At the DFT-PBEsol level, Ca2FeTaO6 (P4/mmm) (remark: doubtful: it includes the strain energy of another functional's geometry) shows a formation energy of -2.61 eV/atom.

At the DFT-PBE level, HfZrNbN3 (P3m1) shows a lattice constant a of 3.203 Å, a lattice constant c of 15.61 Å, a density of 9.692 g/cm³, a mean distance to the nearest neighbour of 2.247 Å, a shortest distance from N to its first shell of neighbours of 2.220 Å and a longest distance from N to its first shell of neighbours of 2.317 Å.

According to DFT-PBE, Pd1 Si2 Zr1 (Pmn21) (-1% [001] uniaxial strain) has a density of states within about 0.2 eV of the Fermi level of 0.269 states/eV per atom.

According to HSE06@PBE, Ga8 S2 Se3 Te3 (Cm) has a calculated smallest direct gap of 1.278 eV.

According to DFT (LDA), MoSeTe (P-3m1) (-2.4% biaxial strain in the (0001) plane) has an energy relative to the unstrained cell of 16.86 meV/atom and a mean in-plane stress, positive in tension of -5.237 GPa.

According to DFT-PBE, Hf3NbO8 (Pmm2) (-2.25% uniaxial strain along [001], other dimensions held) (remark: doubtful) has a density of states within about 0.4 eV of the Fermi level of 0.308 states/eV per atom.

According to DFT-r2SCAN, beta-lead(II) fluoride has a lowest optical phonon at the zone centre (negative if imaginary) of 104.7 cm⁻¹, a mean electronic relative permittivity of 3.176, a long-wavelength refractive index (mean over directions) of 1.782 and a birefringence (extraordinary less ordinary index) of 0.000. In the lab, it shows an electronic permittivity of 2.9 (fluorite, approximate value) and a refractive index of 1.766 (at 589 nm, 8-coordinate polymorph).

At the DFT-PBE level, BaCaO2 (P4/mmm) (on the lattice of BaSrO2) (remark: without LO-TO splitting) shows a highest zone-center phonon of 317 cm-1.

At the SevenNet-0 (machine-learned potential) level, Al1 Ga2 In1 O6 (R3) shows a shear modulus (Hill average) of 72.75 GPa, a Young's modulus (Hill average) of 192.6 GPa, an elastic constant C11 of 318.1 GPa, an elastic constant C12 of 155.1 GPa, an elastic constant C13 of 108.2 GPa and an elastic constant C33 of 274.9 GPa.

At the DFT-r2SCAN level, Ca2 Ni6 P5 (I4/mmm) (4 GPa) shows a density of states within about 0.4 eV of the Fermi level of 0.518 states/eV per atom.

At the DFT (LDA) level, cubic zirconium nitride shows a bulk modulus of 280 GPa. When it is measured, the bulk modulus is 248 GPa.

According to DFT-PBEsol, delafossite PdCoO2 (R-3m) has a lattice constant a of 2.814 Å, a lattice constant c of 17.62 Å, a density of 8.139 g/cm³, a mean distance to the nearest neighbour of 1.909 Å, a shortest distance from O to its first shell of neighbours of 1.884 Å and a longest distance from O to its first shell of neighbours of 1.981 Å. In the lab, it shows a = 2.831, c = 17.746 Å (delafossite 3R, hexagonal setting, powder X-ray diffraction).

At the PET-OMat-S (machine-learned potential) level, Pd1 Si2 Ti1 (Pmn21) (biaxially strained by -4.5% in the (001) plane) shows a volume of 13.9 Å³/atom.

At the r2SCAN+D3(BJ) level, Au1 Nd1 Pb1 (P63mc) (lattice parameters set to NdAuSn values) shows a magnetic moment of 1.12 μB/atom.

According to HSE06@PBE, Ge1 O8 Si2 Sn1 (C2) (uniaxial ε_[100] = +1.6%, ε⊥ = 0) has a calculated band gap of 5.34 eV.

At the SevenNet-l3i5 (machine-learned potential) level, ordered Sn0.125Si0.375Ge0.5 (R3m) (biaxially strained by -1.5% in the (0001) plane) shows a volume of 23.2 Å³/atom.

At the DFT-PBEsol level, CoB (Pnma) (remark: doubtful) shows a density of states within about 0.2 eV of the Fermi level of 0.178 states/eV per atom.

According to MS2, Ge1 Ni3 Pd1 Si3 (Pm) has a density of states within about 0.2 eV of the Fermi level of 0.262 states/eV per atom.

At the DFT-PBEsol level, SnSiC2 (P63mc) shows a volume of 13.0 Å³/atom.

At the DFT-PBEsol level, orthorhombic tridymite (SiO2) (C2221) (-0.75% biaxial strain in the (001) plane) shows a calculated band gap of 5.59 eV. When unstrained SiO2 (quartz, P3121) is measured, the band gap is 9.0 eV (approximate).

According to DFT-PBEsol, Ir2 Mo1 Si2 Zr1 (Pmc21) has a density of states within about 0.4 eV of the Fermi level of 0.497 states/eV per atom.

At the WC level, ordered W0.5Mo0.5N (Pmm2) shows a density of states within about 0.2 eV of the Fermi level of 0.530 states/eV per atom and a mean Fermi velocity of 5.381 10⁵ m/s.

At the DFT-PBEsol level, orthorhombic La-123 (biaxially strained by +2% in the (001) plane) shows a volume of 13.9 Å³/atom.

According to DFT-PBE, Sr2ZrRuO6 (P4/mcc) has a density of 5.772 g/cm³, a mean distance to the nearest neighbour of 2.146 Å, a lattice constant a of 5.701 Å and a lattice constant c of 8.205 Å.

According to DFT-PBEsol, cubic perovskite cesium magnesium fluoride (uniaxial ε_[111] = +3%, ε⊥ = 0) has a mean distance to the nearest neighbour of 2.281 Å, a shortest distance from Mg to its first shell of neighbours of 2.112 Å and a longest distance from Mg to its first shell of neighbours of 2.112 Å.

According to HSE06@PBE, ordered Mg0.2Zn0.8O (P3m1) has a calculated smallest direct gap of 2.769 eV. As measured, Mg0.2Zn0.8O (alloy, Fm-3m) has a smallest direct gap of 4.73 eV (film, abstract says band gap).

According to MACE-MPA-0 (machine-learned potential), D03-ordered triiron aluminide has a formation energy of -0.20 eV/atom. In the lab, Fe3Al (Fm-3m) shows a formation enthalpy of -78 kJ/mol (assessed experimental data).

According to DFT-PBE, Ge1 Pd1 Ta1 (P4/nmm) has a volume of 17.2 Å³/atom.

At the DFT-PBEsol level, Al2 As3 Bi1 In2 (R3m) shows a volume of 27.5 Å³/atom.

According to DFT-PBEsol, a two-dimensional crystal of indium monotelluride has a lowest optical phonon at the zone centre (negative if imaginary) of 30.57 cm⁻¹.

According to PET-OMat-S+D3(BJ) (machine-learned potential), Mo1 S2 Se2 W1 (P-6m2) (biaxially strained by +3% in the (0001) plane, cell otherwise fixed) has an energy relative to the unstrained cell of 25.43 meV/atom and a mean in-plane stress, positive in tension of 6.896 GPa.

At the DFT-PBE level, I1 O4 Rb1 (F-43m) (1.5 GPa) (remark: doubtful) shows a mean distance to the nearest neighbour of 2.091 Å.